Calculated properties

## vacancy-ordered double perovskite cesium chlorostannate
DFT (LDA) results
remark: doubtful: it includes the strain energy of another functional's geometry
formation energy: -1.74 eV/atom

## CoPtGeSi in Pmn21, (100) surface, 7.0 Å film
MACE-MPA-0 (machine-learned potential) results
surface energy: 1.59 J/m2

## Cd₅PbSe₃S₂Te in Cm
DFT-PBE results
mean electron effective mass: 0.26 m_e

## breithauptite (NiSb) in P63/mmc
DFT (LDA) results
volume: 16.6 Å³/atom
lab value: volume 17.22 Å³/atom (diffraction)

## AlGa₅As₆ in R3, neutral Al-on-As antisite (Al_{As}) (site 4 of 4), 24-atom cell, from the pure elements
DFT-PBEsol results
remark: doubtful
formation energy: 2.68 eV

## NaLiAl2O4 in Pc, Mg substituting for Li, 1 in 4
PET-MAD-S 1.6 (machine-learned potential) results
substitution energy: 1.15 eV

## Si (elemental silicon), (1 1 1) surface plane, 12.6 Å film, hydrogen-capped
HSE06@PBE results
ionization energy: 5.08 eV

## Ta₄CN in P3̄m1
DFT-PBEsol results
lattice constant a: 3.095 Å
lattice constant c: 9.705 Å

## Be8SbTe7 in Fmm2, close pair
MACE-MPA-0 (machine-learned potential) results
interaction energy of the pair (negative for attraction): -0.131 eV

## WSiC2 in R3m, (11-20) surface, 4.6 Å film
PET-OMAD-S (machine-learned potential) results
surface energy: 2.26 J/m2

## alpha-magnesium dihydride (0 0 1) in P4₂/mnm, 9.0 Å film
DFT-r2SCAN results
surface energy: 0.79 J/m2

## Al₂SiO₅ in Pnnm, Sn-on-Al substitution (Sn_{Al}) (5-fold site), 1 in 8
SevenNet-0+D3(BJ) (machine-learned potential) results
substitution energy: 5.85 eV

## Ta5As4 in I4/m, (110) surface, 20.8 Å film
DFT-PBEsol results
mean distance to the nearest neighbour: 2.622 Å
distance between the film's outermost nuclei: 18.56 Å
shortest distance between two atoms: 2.580 Å

## Al₂GaN₃ in Cmc2₁
PET-OMAD-S+D3(BJ) (machine-learned potential) results
formation energy: -1.26 eV/atom

## ZrSiS (zirconium silicon sulfide) in P4/nmm, Cl-on-S substitution (Cl_{S}), 1 in 8
DFT-PBE results
lattice constant a: 3.556 Å
lattice constant c: 8.177 Å
mean distance from the doped site to its 5 nearest neighbours: 2.772 Å
change in volume per atom: 0.508 %

## ZnCdSeTe (112̄0) in R3m, 4.3 Å film
WC results
ionization energy: 5.60 eV

## Si2CGe in Pmn21, (100) surface, 8.4 Å film
DFT (LDA) results
surface energy: 1.31 J/m2

## TiSiN₂O (0 1 0) in Cc, 11.6 Å film
TPSS results
theoretical band gap: 1.93 eV

## Ge2Si in Pmn21
TPSS results
theoretical smallest direct gap: 0.631 eV

## rock-salt ZnO in Fm-3m, (110) surface, 7.7 Å film
DFT-PBE results
work function: 5.00 eV
lab value: ZnO (wurtzite, P63mc): work function 4.5 eV (nominal, varies with doping and surface)

## GeSi₅N₈ in R3̄m, Al-on-Ge substitution (Al_{Ge}), 1 in 4
DFT-PBE results
remark: doubtful
net spin moment of the cell: 0.062 μB
largest spin moment on one atom: 0.003 μB

## LaPt3Ga2 in P6/mmm, Al substituting for Ga, 8.33% Al
DFT-PBEsol results
remark: doubtful
density of states within about 0.4 eV of the Fermi level: 0.393 states/eV per atom

## Al₃PAsSb (112̄0) in P3m1, 6.2 Å film
DFT-PBE results
ionization energy: 5.12 eV

## HgSiN₂ in R3m, neutral H in an interstitial position (Hᵢ), 28-atom cell
DFT-PBEsol results
remark: doubtful: a reported test of magnetic order or of stability may not show what is said of it
largest shift of a host atom: 1.544 Å